DFT results

PBEsol+DMFT predicts that Fe5Si (P-62m) has a long-time d-shell moment in the paramagnet (maximum over sites) of 0.784 Bohr magnetons, a largest instantaneous d-shell moment m_inst of 1.921 Bohr magnetons and a mass enhancement m*/m of 2.046.
rVV10 gives C5Cl3MnO5Sn (#14) (under biaxial strain of -1% in the (001) plane) an average volume per atom of 18.9 Å³ per atom. Measurements on unstrained C5Cl3MnO5Sn (P21/c) find a volume of 20.69 Å³/atom (diffraction).
PBEsol gives MnPSiO (#26) a N(E) within ~0.2 eV of EF of 0.331 states/eV per atom, a spin polarisation in the vicinity of the Fermi level of -39.14 % and a largest single-site spin moment (m_max) of 3.355 Bohr magnetons.
r²SCAN+rVV10 gives Sn8TeS7 (#8) a cell length a of 9.143 Å, a lattice parameter b of 8.029 Å, a length of lattice vector c of 11.29 Å, a volumetric mass density of 5.214 g/cm3, a ⟨dNN⟩ of 2.649 Å and a conventional unit-cell parameter β of 90.14 deg.
r2SCAN predicts that Ru2CoPt4Al (#123) (in the Ru2CoPt4Cu lattice) has a N(E) within ~0.2 eV of EF of 0.797 states/eV per atom, a spin polarisation in the vicinity of the Fermi level of 0.21 % and a largest single-site spin moment (m_max) of 2.244 Bohr magnetons.
HSE06 gives VAg3 (#221) a magnetic moment per atom of 0.94 Bohr magnetons per atom.
EAM (force field) gives Ag5Cu3 (#107) a bulk modulus of 129 GPa.
HSE06 predicts that AuAg4 (I4/m) has a lowest zone-center optical phonon frequency (negative if imaginary) of 83.83 cm⁻¹.
r²SCAN+D3(BJ) predicts that Mo2SnS6 (P3m1) has an average volume per atom of 19.3 Å³ per atom.
HSE06 predicts that Ni4AgSe8 (F-43m) (remark: doubtful: the cells may be in different spin or electronic states, so their differences needn't come from the stated change) has a heat of formation of -0.26 eV/atom.
LDA gives RbAgSiF6 (#149) a heat of formation of -2.91 eV/atom.
HSE06+BSE gives NaAg2AlCl6 (#225) a ground-state direct-exciton binding energy of 0.821 eV.
MACE-MPA-0 (machine-learned potential) predicts that TaNb2WCo8 (#156) has an elastic constant C44 of 65.51 GPa, a Voigt-Reuss-Hill Poisson ratio ν_VRH of 0.349, a speed of sound (longitudinal, polycrystalline) of 5.392 km s⁻¹, a transverse acoustic velocity vT in polycrystalline form of 2.599 km s⁻¹ and a Debye temperature derived from elastic moduli of 373.4 K.
HSE06 gives ScHfTaO6 (#163) (under biaxial strain of -2.25% in the (0001) plane) a calculated Eg of 5.29 eV.
PBEsol predicts that SrNi2Sn2 (I4/mmm) has a lowest zone-center optical phonon frequency (negative if imaginary) of -34.07 cm⁻¹.
optB86b-vdW predicts that Nb10Ge7 (#162) has a calculated Eg of 0.00 eV.